DFT results

r2SCAN+rVV10 predicts that Ga2B4As3Sb3 [P3m1] has a hole mass (harmonic mean over directions) of 0.189 m_e.

HSE06 predicts that rhombohedral Cd7S3Te4 [R3m] has a calculated smallest direct gap of 0.844 eV.

r2SCAN+rVV10 predicts that 2H-tungsten diselenide (+3.38% shear strain between [1-100] and [11-20]) has a hole mass (harmonic mean over directions) of 0.827 m_e, a median energy of the optical transitions of 4.347 eV, an energy relative to the unstrained cell of 5.882 meV/atom and a shear stress of 2.683 GPa. When WSe2 (1H monolayer, P63/mmc) is measured, the hole mass is 0.4 m_e (monolayer, doped, scanning SET compressibility).

PBEsol+DMFT gives trigonal Ba3Nb2SnO9 [P-3m1] (+1% biaxial strain in the (10-10) plane) a largest lasting moment of a d shell in the paramagnet of 0.410 μB, a largest instantaneous moment of a d shell of 1.505 μB and a mass enhancement of the quasiparticles of 1.432.

CHGNet 0.3.0 (machine-learned potential) gives trigonal GeSi5 [P-3m1] (-1% uniaxial strain along [0001]) a volume of 20.9 Å³ per atom.

vdW-DF-cx gives tetragonal Ti2Ni2In [P4/mbm] (remark: doubtful: it includes the strain energy of another functional's geometry) a formation energy of -0.43 eV per atom.

PBEsol gives trigonal plutonium(III) oxysulfide [P-3m1] (+2.4% uniaxial strain along [0001]) a mean transverse strain of -0.628 %.

PBEsol gives orthorhombic TaNi3 (-1.5% biaxial strain in the (001) plane, other dimensions held) a density of states within about 0.2 eV of the Fermi level of 0.591 states/eV per atom, an energy relative to the unstrained cell of 9.984 meV/atom and a mean in-plane stress, positive in tension of -9.085 GPa.

MACE-MPA-0 (machine-learned potential) predicts that trigonal BeMg2Se2Te [P3m1] has a bulk modulus of 54 GPa.

PBEsol gives Na3PuO4 [Fmmm] a lattice constant a of 6.598 Å, a lattice constant b of 9.599 Å, a lattice constant c of 13.16 Å, a density of 6.009 g/cm³, a mean distance to the nearest neighbour of 2.194 Å and a shortest distance from Na to its first shell of neighbours of 2.350 Å. When it is measured, a = 6.651 Å (295 K, powder XRD, on the paper's own axes).

PBEsol gives monoclinic CdV2Se4 [C2/m] (on the lattice of MgV2Se4) a density of states within about 0.2 eV of the Fermi level of 0.491 states/eV per atom.

PBEsol predicts that tetragonal PbGeAs2 [I-42d] (at 2 GPa) has a volume of 24.1 Å³ per atom.

SevenNet-l3i5 (machine-learned potential) gives SnGe4Se5 [Immm] a formation energy of -0.25 eV per atom.

r2SCAN gives hexagonal ordered Si0.5Ge0.5 [P63mc] an elastic Debye temperature of 477.7 K.

MACE-MPA-0 (machine-learned potential) predicts that rhombohedral magnesium titanate [R32] (R32 order with 75% unlike pairs) has an energy relative to the R-3 order with 25% unlike pairs of 48.41 meV/atom.

r2SCAN gives rhombohedral CaTiCl6 [R-3] (remark: doubtful) a mean electron effective mass of 2.87 electron masses.